Re3As7 (Im-3m): theory against experiment

Lattice constant a. Calculations give 8.797 Å with r2SCAN. Measurements give 8.716 Å (diffraction) and 8.714 Å (diffraction).